DFT results

Compound & Space group & System & Functional & Average volume per atom [Å³/atom] & expt. \\
\hline
arsenopyrite-type RuSbTe & P2_1/c & - & r²SCAN & 22 & - \\
CdSnxSi1−xP2 (x = 0.5) & I-42d & substitutionally disordered alloy & r2SCAN+rVV10 & 23 & - \\
Co21GaHfB6 & Fm-3m & substitutionally disordered alloy & r²SCAN & 10 & - \\
body-centered cubic Nb & - & - & r²SCAN & 18 & volume = 18.07 Å³/atom (diffraction) \\
ZnxPb1−xS (x = 0.867) & F-43m & substitutionally disordered alloy & r²SCAN & 21 & - \\
NpP & Fm-3m & - & r²SCAN & 24 & - \\
CuxAg1−xAlS2 (x = 0.75) & I-42d & substitutionally disordered alloy & r²SCAN & 19 & - \\
Si(S1−xSex)2 (x = 0.25) & Ibam & substitutionally disordered alloy & r2SCAN+rVV10 & 25 & - \\